Calculations on Ti2Ni2InSb [I-42d] with DFT-HSE06 yield a lattice parameter along the a axis of 5.879 Å, a c of 11.78 Å, a mass per unit volume of 7.337 g cm⁻³, an average distance from each atom to its closest neighbor of 2.532 Å and a mean nearest-neighbour (NN) distance of antimony for a coordination number of 4 of 2.511 Å.
With PET-OMAD-S (machine-learned potential), we obtain for TiMoGe4 [F222] an E$_{form}$ of -0.37 eV/atom.
With PET-OMat-S (machine-learned potential), we obtain for Cd3ZnSTe3 [Amm2] a V/N of 32.0 Å3/atom.
With DFT-r2SCAN, we obtain for TiIrRhPt [Pmmm] a distance from Pt to its farthest first-shell neighbor of 2.745 Å.
Calculations on CuNb$_{2}$S$_{5}$O [#1] (+1.5% [010] uniaxial strain) with DFT-PBEsol (remark: without LO-TO splitting) yield a highest phonon wavenumber at q = 0 (without LO–TO splitting) of 654 1/cm.
Calculations on Sc$_{4}$AgZn [#123] with DFT-PBEsol yield an E$_{form}$ of -0.19 eV/atom.
With DFT-PBEsol, we obtain for NaLiAl$_{2}$Se$_{4}$ [#82] a bulk elastic modulus of 34 GPa.
Calculations on GeSbTe3 [P21/m] with rVV10 yield a V/N of 31.9 Å3/atom.
With HISS, we obtain for LaPdGa [#44] a calculated band gap of 0.00 eV.
When unstrained Bi2Te1.5S1.5 (alloy, R-3m) is measured, the band gap is 0.2 eV (ARPES at 10-80 K). With rVV10, we obtain for Bi$_{4}$Te$_{3}$S$_{3}$ [#31] ([010], [100] shear strain component = +1.5%) a calculated lowest direct bandgap of 0.779 eV.
Calculations on MgAu$_{2}$GeO$_{4}$ [#82] with DFT-r2SCAN yield a density of states within about 0.2 eV of the Fermi energy of 0.361 states/eV per atom.
Calculations on Lu$_{2}$SiSe [#123] with PET-OMat-S (machine-learned potential) yield a lowest Γ-point phonon frequency excluding acoustic modes (imaginary reported as negative) of 62.28 1/cm.
With MACE-MPA-0+D3(BJ) (machine-learned potential), we obtain for NaCd$_{2}$InSe$_{3}$S [#8] a lowest Γ-point phonon frequency excluding acoustic modes (imaginary reported as negative) of 41.48 1/cm.
Calculations on half-Heusler ZrRuTe (uniaxially strained by +2.4% along [111], zero transverse strain) with DFT-r2SCAN (remark: without LO-TO splitting) yield a highest phonon wavenumber at q = 0 (without LO–TO splitting) of 203 1/cm.
Calculations on PdO2F [C2221] with DFT-r2SCAN yield a mass per unit volume of 5.682 g cm⁻³, an average distance from each atom to its closest neighbor of 1.672 Å, a b of 6.444 Å, a c of 5.064 Å and an average distance from the Pd site to its 4 nearest neighbors of 2.027 Å.
Calculations on Mg$_{2}$PdNi [#123] with DFT-HSE06 yield a V/N of 14.8 Å3/atom.